* Cl1 Cu1 F5 Li1 Sr1 (space group P1, triclinic): HISS volume per atom 14.4 A^3/atom
* Se1 Ti2 (space group P63/mmc, hexagonal): GGA-PBEsol volume per atom 16.9 A^3/atom [lab value: Se1 Ti2 (Pnnm): volume = 16.46 Å³/atom (diffraction)]
* As1 Te1 Y2 (space group R3m, rhombohedral): r²SCAN+SOC volume per atom 27.2 A^3/atom
* Au1 Zr3 (space group P4/mmm, tetragonal): MS-PBEl volume per atom 21.5 A^3/atom [lab value: Au1 Zr3 (Pm-3n): volume = 20.64 Å³/atom (diffraction)]
* F6 Sr1 Zn2 (space group P-31m, trigonal), -1% uniaxial strain along [1-100]: PET-MAD-S 1.6 (machine-learned potential) volume per atom 14.1 A^3/atom
* Te4 Ti1 (space group P4/mcc, tetragonal): PET-OMAD-S (machine-learned potential) volume per atom 28.4 A^3/atom
* Al2 In1 Pt9 (space group P-3m1, trigonal): GGA-PBEsol volume per atom 15.0 A^3/atom
* Ag1 La2 Mg1 (space group Fm-3m, cubic): PBEsol+SOC volume per atom 28.1 A^3/atom
* Ge1 S5 Sr4 (space group I4, tetragonal), at 4 GPa: optB88-vdW volume per atom 25.0 A^3/atom
* MgCuP (space group P4/nmm): vdW-DF2 volume per atom 16.4 A^3/atom
* Sb4 Se3 (space group Pnma, orthorhombic): rVV10 volume per atom 32.8 A^3/atom
* Al2 Y1 (space group I4/mmm, tetragonal): OFR2 volume per atom 20.6 A^3/atom
* Ag1 La1 (space group Pm-3m, cubic): DFT-LDA volume per atom 25.5 A^3/atom [lab value: volume = 26.58 Å³/atom (diffraction)]
* Al2 Ga4 N3 P3 (space group C222, orthorhombic): GGA-PBEsol volume per atom 15.2 A^3/atom
* Pd3 S5 Se1 (space group P3m1, trigonal): r²SCAN+D3(BJ) volume per atom 17.7 A^3/atom
* Mg6 Sc1 Y1 (space group P4/mmm, tetragonal): DFT-LDA volume per atom 22.7 A^3/atom